DFT results

Measurements on C20H10N2 (P-1) at ambient pressure find a volume of 10.24 Å³/atom (100 K, diffraction). Within PBEsol+D3, C20H10N2 (space group P-1) (pressure: 3 GPa) is found to have a V/N of 8.4 A^3/atom.
Within PBEsol, Ba2FeCu3Ga10 (space group Cm) (pressure: 2.5 GPa) is found to have a V/N of 17.5 A^3/atom.
AgAu5In4Sb4 (space group P-1) was studied in r²SCAN, where its V/N equals 24.1 A^3/atom.
Ti2Ni3 (space group Cmcm) (uniaxially strained by +2% along [100]) was studied in SG4, where its V/N equals 12.6 A^3/atom.
Within r²SCAN, Fe2NiB (space group I-4) (uniaxially strained by +1.5% along [100]) is found to have a V/N of 9.7 A^3/atom.
SnPb7Se4Te4 (space group Pm) (ε_biax = -0.8% in the (010) plane) was studied in rev-vdW-DF2, where its V/N equals 31.3 A^3/atom.
Within MACE-MPA-0 (machine-learned potential), FeCo3Si2 (space group C2/m) (pressure: 2.5 GPa) (remark: doubtful) is found to have a V/N of 10.8 A^3/atom.
Within PBEsol, lead zinc tungstate (space group I4/m) is found to have a V/N of 12.6 A^3/atom.